Calculations on Cr3WTi2C6 (C2/m) (-4.5% uniaxial strain along [010]) with DFT (PBEsol) yield a density of states within about 0.4 eV of the Fermi level of 0.642 states/eV per atom, a spin polarisation near the Fermi level of 24.48 %, a largest spin moment on one atom of 0.812 μB, an energy relative to the unstrained cell of 28.98 meV/atom and a uniaxial stress, positive in tension of -22.91 GPa. With r2SCAN meta-GGA, we obtain for Mo2CoPtAl8 (R3) a density of states within about 0.4 eV of the Fermi level of 0.335 states/eV per atom. Calculations on Zr3TaSe8 (R-3m, no. 166) with TM yield a density of states within about 0.4 eV of the Fermi level of 0.336 states/eV per atom. Calculations on CuSn2Sb3 (Cc, no. 9) with r2SCAN meta-GGA yield a density of states within about 0.4 eV of the Fermi level of 0.122 states/eV per atom. With SCAN, we obtain for Sr4Ir4Ga2SiGe (I4mm, no. 107) a density of states within about 0.4 eV of the Fermi level of 0.449 states/eV per atom. With r2SCAN meta-GGA, we obtain for Cu2MnSnS4 (copper manganese tin sulfide) (Aem2, no. 39) a density of states within about 0.4 eV of the Fermi level of 0.227 states/eV per atom, a spin polarisation near the Fermi level of 6.94 % and a largest spin moment on one atom of 4.258 μB. Measurements on Cu2MnSnS4 (I-42m) find an ordered moment of 4.28 μB (for Mn, at 2 K, by neutron diffraction, on a single crystal). Calculations on Hf3Co2Ir2Si5 (Pmm2, no. 25) with DFT (PBEsol) yield a density of states within about 0.4 eV of the Fermi level of 0.484 states/eV per atom. With vdW-DF2, we obtain for Zr8In4GaSn3 (I4/mmm, no. 139) (remark: doubtful) a density of states within about 0.4 eV of the Fermi level of 0.621 states/eV per atom. Calculations on WAlO4 (Cmmm, no. 65) with DFT (PBEsol) yield a density of states within about 0.4 eV of the Fermi level of 0.180 states/eV per atom and an energy relative to the P21/c order of -89.70 meV/atom. Calculations on Co2NiIn3 (I4/mmm, no. 139) (I4/mmm-ordered, unlike-pair fraction 56%) with DFT (PBEsol) yield a density of states within about 0.4 eV of the Fermi level of 0.719 states/eV per atom, a spin polarisation near the Fermi level of -16.07 %, a largest spin moment on one atom of 0.664 μB and an energy relative to the P4/mmm order of 2.935 meV/atom. Calculations on Ni3B (trinickel boride) (I-42m, no. 121) with DFT (PBEsol) yield a density of states within about 0.4 eV of the Fermi level of 0.834 states/eV per atom. Calculations on V2CrMo3Mn6 (I4mm, no. 107) (at 4.5 GPa) with DFT (PBEsol) yield a density of states within about 0.4 eV of the Fermi level of 1.065 states/eV per atom. Calculations on TiCr2Ag9 (P4/mmm, no. 123) with HSE06 hybrid DFT yield a density of states within about 0.4 eV of the Fermi level of 0.298 states/eV per atom, a spin polarisation near the Fermi level of -8.51 % and a largest spin moment on one atom of 4.306 μB. Calculations on Mn3FePt2Ni6 (Pmm2) with r2SCAN meta-GGA yield a density of states within about 0.4 eV of the Fermi level of 0.534 states/eV per atom, a spin polarisation near the Fermi level of -30.16 % and a largest spin moment on one atom of 3.854 μB. Calculations on NiIn5 (Pmma, no. 51) with HSE06 hybrid DFT yield a density of states within about 0.4 eV of the Fermi level of 0.327 states/eV per atom. Calculations on TiMnCo4Sn2 (P4/nmm, no. 129) with v2-sregTM yield a density of states within about 0.4 eV of the Fermi level of 0.325 states/eV per atom, a spin polarisation near the Fermi level of 80.67 % and a largest spin moment on one atom of 3.284 μB. Calculations on CoIrAl (F-43m, no. 216) (parallel magnetic moments) with r2SCAN meta-GGA yield a density of states within about 0.4 eV of the Fermi level of 0.459 states/eV per atom, a spin polarisation near the Fermi level of -37.82 % and a largest spin moment on one atom of 2.104 μB. Calculations on Zr5Se8Te2 (P3m1, no. 156) ((0001) in-plane biaxial strain of -3%, no out-of-plane cell relaxation) with optB88-vdW yield a density of states within about 0.4 eV of the Fermi level of 0.230 states/eV per atom. With optPBE-vdW, we obtain for TaPt4Se8Te2 (P3m1, no. 156) a density of states within about 0.4 eV of the Fermi level of 0.348 states/eV per atom. Calculations on Zr2MnCu (Immm, no. 71) with DFT-LDA yield a density of states within about 0.4 eV of the Fermi level of 0.923 states/eV per atom. Calculations on MnW5 (Cmmm, no. 65) ((001)-layered antiferromagnetic order) with r2SCAN meta-GGA yield a density of states within about 0.4 eV of the Fermi level of 0.704 states/eV per atom and a largest spin moment on one atom of 2.307 μB. With r2SCAN meta-GGA, we obtain for NbSb6O12 (R-3, no. 148) (using the NbBi6O12 cell parameters) a density of states within about 0.4 eV of the Fermi level of 0.325 states/eV per atom. Calculations on Hf3PtSe8 (P-3m1, no. 164) (-4.5% isotropic strain within the (0001) plane) with optB86b-vdW yield a density of states within about 0.4 eV of the Fermi level of 0.186 states/eV per atom. With HSE06+D3(BJ), we obtain for C2CuN2Se2 (P21/c, no. 14) (using the C2HgN2Se2 cell parameters) a density of states within about 0.4 eV of the Fermi level of 0.132 states/eV per atom, a spin polarisation near the Fermi level of -96.21 % and a largest spin moment on one atom of 0.408 μB.